DFT results

| compound | symmetry | system | experiment | method | V/N [Å3/atom] |
|---|---|---|---|---|---|
| ordered Sc0.5Al0.5N | P-6m2 | - | - | PET-OMat-S (machine-learned potential) | 11.9 |
| InGa3Al2N6 | P3m1 | +2.4% (0001) biaxial strain | - | PET-MAD-S 1.6 (machine-learned potential) | 12.1 |
| ZrNi | R-3m | under an applied pressure of 7.5 GPa | ZrNi (Cmcm) at ambient pressure: volume = 16.65 Å³/atom (diffraction) | PBEsol | 16.2 |
| Fe7Mo | P-6m2 | under an applied pressure of 4 GPa | - | PBEsol | 10.4 |
| tin nitride | I-43d | under an applied pressure of 15 GPa | - | PBEsol | 11.9 |
| Li2HfWSe6 | R3 | - | - | PET-MAD-S 1.6 (machine-learned potential) | 21.9 |
| ordered Mo0.5W0.5O3 | P4mm | +0.75% (001) biaxial strain | - | PBEsol | 14.1 |
| Bi2Te3 | R-3m | - | volume = 33.87 Å³/atom (diffraction) | GFN1-xTB (tight binding) | 30.2 |
| TaNbRu2Co2 | Imm2 | - | - | MACE-MPA-0 (machine-learned potential) | 14.1 |
| SrPbZr2O6 | Pmm2 | - | - | MACE-MPA-0+D3(BJ) (machine-learned potential) | 14.8 |
| SnSTe | P21/m | +3% biaxial strain in the (010) plane | - | PBE+D3(BJ) | 27.6 |
| potassium hexafluorostannate | P-3m1 | - | - | WC | 15.6 |
| Li2TiWO6 | R3 | - | - | PBE | 10.9 |
| Ni2ZnCu | Fm-3m | - | - | r²SCAN | 11.2 |
| NaCl-type cadmium selenide | - | starting from the halite prototype | CdSe (P63mc): volume = 28.05 Å³/atom (diffraction) | r2SCAN+D4 | 22.7 |
| MgCd4Zn3O8 | Pm | +1.2% uniaxial strain along [001] | - | SevenNet-0 (machine-learned potential) | 14.6 |
| ZrO2 | P42/nmc | -3% biaxial strain in the (001) plane | unstrained ZrO2 (P42/nmc): volume = 11.16 Å³/atom (diffraction) | PBE | 11.0 |
| ordered Mg0.5Zn0.5Al2O4 | F-43m | - | - | SevenNet-l3i5 (machine-learned potential) | 9.8 |
| ordered PbZr0.5Ti0.5O3 | P2_1/c | - | - | SevenNet-0+D3(BJ) (machine-learned potential) | 13.3 |
| RhCuAl2 | P4mm | - | - | BLYP | 14.8 |
| ordered Si0.5Ge0.5 | Pmm2 | - | - | SevenNet-l3i5 (machine-learned potential) | 22.0 |
| ordered Sn0.25Ge0.25Si0.5O2 | P3 | - | - | MACE-MPA-0 (machine-learned potential) | 18.4 |
| Ba2ZrTiSe6 | P-3m1 | at 1.5 GPa | - | PBEsol | 25.3 |
| B2 YZn | - | - | volume = 22.90 Å³/atom (diffraction) | RPBE | 23.8 |